AlInGa₂SbAs₃ (R3m), 2/2 SL by PBE => calculated density 4.866 g/cm^3, mean distance to the closest neighbouring atom 2.546 Å, cell parameter a 4.223 Å, lattice constant c 83.20 Å, average distance from In to its 4 nearest neighbors 2.685 Å, average distance from Al to its 4 nearest neighbors 2.564 Å
Mg3S2Se (P-3m1) by PBE => calculated density 3.181 g/cm^3, mean distance to the closest neighbouring atom 2.647 Å, cell parameter a 3.760 Å, lattice constant c 9.212 Å, average distance from Mg to its 6 nearest neighbors 2.659 Å
PdPtGeSi (Pm), 1 + 1 superlattice by PBE => calculated density 10.45 g/cm^3, mean distance to the closest neighbouring atom 2.484 Å, cell parameter a 5.764 Å, unit-cell parameter b 3.602 Å, lattice constant c 6.157 Å, conventional-cell β 90.03 degrees
TiPtSiGe (P2₁), 2/2 SL by PBEsol => calculated density 9.122 g/cm^3, mean distance to the closest neighbouring atom 2.521 Å, cell parameter a 5.528 Å, unit-cell parameter b 6.248 Å, lattice constant c 7.245 Å, conventional-cell β 90.07 degrees
HfZrC2 (P-6m2) by PBE => calculated density 9.538 g/cm^3, mean distance to the closest neighbouring atom 2.333 Å, cell parameter a 3.354 Å, lattice constant c 5.251 Å, average distance from C to its 6 nearest neighbors 2.339 Å
ZnCdHg4S2Te4 (P3m1), 1 + 1 superlattice by PBE => calculated density 6.720 g/cm^3, mean distance to the closest neighbouring atom 2.705 Å, cell parameter a 4.480 Å, lattice constant c 22.10 Å, average distance from Cd to its 4 nearest neighbors 2.720 Å, average distance from Zn to its 4 nearest neighbors 2.645 Å
CsLuSeS (P2/m), 1/1 SL by r2SCAN => calculated density 5.854 g/cm^3, mean distance to the closest neighbouring atom 2.949 Å, cell parameter a 7.074 Å, unit-cell parameter b 4.087 Å, lattice constant c 8.555 Å, conventional-cell β 106.1 degrees
Y₂TaNbO₈ (P2), 1/1 SL by PBEsol => calculated density 6.652 g/cm^3, mean distance to the closest neighbouring atom 1.973 Å, cell parameter a 5.098 Å, unit-cell parameter b 5.406 Å, lattice constant c 5.283 Å, conventional-cell β 96.48 degrees
HfCl₄ (P2/c) by r²SCAN+D3(BJ) => calculated density 3.964 g/cm^3, cell parameter a 6.287 Å, unit-cell parameter b 7.317 Å, lattice constant c 6.169 Å, conventional-cell β 109.0 degrees, average distance from Hf to its 6 nearest neighbors 2.468 Å [expt.: density 3.9 g/cm³, a = 6.327, b = 7.377, c = 6.2 Å (diffraction, on the paper's own axes)]
Ni₂GeAl (P4/mmm) by PBE => calculated density 7.262 g/cm^3, mean distance to the closest neighbouring atom 2.528 Å, cell parameter a 4.046 Å, lattice constant c 3.031 Å, average distance from Ge to its 8 nearest neighbors 2.528 Å
AlGaNP (Pm), 1/1 SL by PBE => calculated density 3.742 g/cm^3, mean distance to the closest neighbouring atom 2.062 Å, cell parameter a 6.093 Å, unit-cell parameter b 3.518 Å, lattice constant c 6.200 Å, conventional-cell β 108.9 degrees
AgPtCuAl (P4/mmm), 2/2 SL by LDA => calculated density 11.79 g/cm^3, mean distance to the closest neighbouring atom 2.635 Å, cell parameter a 3.895 Å, lattice constant c 14.61 Å, average distance from Pt to its 12 nearest neighbors 2.660 Å, average distance from Ag to its 12 nearest neighbors 2.737 Å